Calculated properties

ZrSnCl6 (#148) | PBEsol (remark: without LO-TO splitting) | highest Γ-point phonon frequency: 321 1/cm
GaAlTeS (P3m1) | GAM (remark: doubtful) | hole eff. mass (directional harmonic avg.): 0.268 m_e
InPt2MgBa (#119) | PBEsol (remark: without LO-TO splitting) | highest Γ-point phonon frequency: 240 1/cm
K5H3F2 (C2/m) | PBEsol | calculated band-gap energy: 3.8 eV
Al3NiCoRu (#99) | HSE12 | mean density of states in a window of roughly ±0.2 eV centred on E_F: 0.170 states/eV per atom
Nb3WSn2 (Amm2) | PBEsol (remark: without LO-TO splitting) | highest Γ-point phonon frequency: 226 1/cm
Al2MgSe4 (#82) | r2SCAN+D3(BJ) (remark: doubtful) | hole eff. mass (directional harmonic avg.): 1.101 m_e
ZnLaSi (#187) | r²SCAN | mean density of states in a window of roughly ±0.4 eV centred on E_F: 0.608 states/eV per atom
Al2NbMo (#123) | r²SCAN | mean density of states in a window of roughly ±0.2 eV centred on E_F: 0.594 states/eV per atom | average Fermi velocity: 5.756 10⁵ m/s | polarization-averaged intraband plasma energy: 6.733 eV | ab-plane unscreened plasma frequency: 6.887 eV | intraband plasma frequency ω_p (E ∥ c): 6.414 eV | direction-averaged ρλ: 8.015 10⁻¹⁶ Ω m²
PbMg2O4 (#227) | r²SCAN (remark: doubtful: two programs disagree under PBEsol) | hole eff. mass (directional harmonic avg.): 0.561 m_e
PdPtHf4 (#123) | SOGGA | ΔH_f: -0.6 eV/atom
Rb2AuCl (Fm-3m) | HSE06 | crystallographic density D_x: 4.811 g/cm³ | avg. NN distance r_NN: 3.563 Å | unit cell dimension a: 8.227 Å | average of the 8 shortest interatomic distances from the Rb site: 3.563 Å
HfCu5Al4 (P4/mmm) | HSE06 | calculated band-gap energy: 0.0 eV
TaW (Fd-3m) | HSE06 | calculated band-gap energy: 0.0 eV
In7PAs4Sb2 (#160) | PET-MAD-S 1.6 (machine-learned potential) | min. optical phonon freq. at Γ (imag. as negative): 22.72 1/cm | mean phonon thermal conductivity κ_ph at a temperature of 300 K: 9.667 W/mK | κ_lat ⊥ c at 300 K: 10.18 W/mK | lattice contribution to the c-axis thermal conductivity at 300 K: 8.633 W/mK | directionally averaged lattice thermal conductivity at 300 K without isotope scattering: 9.691 W/mK
VInO2 (R-3m) | vdW-DF-C09 | ΔH_f: -2.0 eV/atom
YLaPS (#160) | r²SCAN | in-plane ρλ product: 18.08 10⁻¹⁶ Ω m² | ρλ figure of merit for c-axis transport: 17.29 10⁻¹⁶ Ω m²
Ba2V3O9 (P21), +2.25% uniaxial strain along [001], other dimensions held | PBEsol | calculated band-gap energy: 0.0 eV
δ-GaSe (#186), uniaxial strain ∥ [11-20]: +2% | RS-DDH | calculated minimum vertical band gap: 1.687 eV [lab value: GaSe (P63mc): band gap 3.5 eV (film, 1 layer, 77 K, scanning tunnelling spectroscopy)]
MoV2Ti (#225) | PET-OMAD-S (machine-learned potential) | arithmetic mean of the Voigt and Reuss shear moduli: 22.70 GPa | isotropic Young's modulus in the Voigt–Reuss–Hill (VRH) scheme: 65.13 GPa | elastic tensor component C11: 227.2 GPa | elastic tensor component C12: 136.1 GPa | elastic tensor component C44: 13.67 GPa | VRH Poisson's ratio: 0.435
hawleyite (CdS), (110)-plane biaxial strain: -1% | r²SCAN | min. optical phonon freq. at Γ (imag. as negative): 232.1 1/cm | mean phonon thermal conductivity κ_ph at a temperature of 300 K: 14.83 W/mK | directionally averaged lattice thermal conductivity at 300 K without isotope scattering: 15.66 W/mK [lab value: unstrained CdS (P63mc): thermal conductivity 20 W/(m K) (300 K, approximate)]
Cu2GeS3 (#44) | r²SCAN | min. optical phonon freq. at Γ (imag. as negative): 68.53 1/cm
Fe2LaGe (#166) | HSE06 | V/N: 21 Å3/atom
PtRu2 (#71) | PBEsol | mean density of states in a window of roughly ±0.2 eV centred on E_F: 0.802 states/eV per atom | average Fermi velocity: 4.902 10⁵ m/s | polarization-averaged intraband plasma energy: 7.018 eV | direction-averaged ρλ: 6.283 10⁻¹⁶ Ω m²
AlInLi2Te4 (#82) | r²SCAN | V/N: 32 Å3/atom
TaScN2O (#26) | PBEsol | K_0: 153 GPa
Ga2Al3Sb2As3 (#8), ε_biax = +1% in the (001) plane, all other strains zero | HSE06 | calculated band-gap energy: 1.5 eV
AgMgSe2O6 (#12), uniaxial strain ∥ [100]: +2.4% | HSE12 | calculated band-gap energy: 0.0 eV
AgNi3Ru2 (#123) | r2SCAN-L | mean density of states in a window of roughly ±0.2 eV centred on E_F: 1.359 states/eV per atom
Al2NiPt (#225) | mBEEF | V/N: 13 Å3/atom
IrMnSrAs2 (#22) | r²SCAN | ΔH_f: -0.8 eV/atom
BaS2 (#71) | AM05 | calculated band-gap energy: 0.9 eV [lab value: BaS2 (C2/c): band gap 2.72 eV (nanostructure, diffuse reflectance)]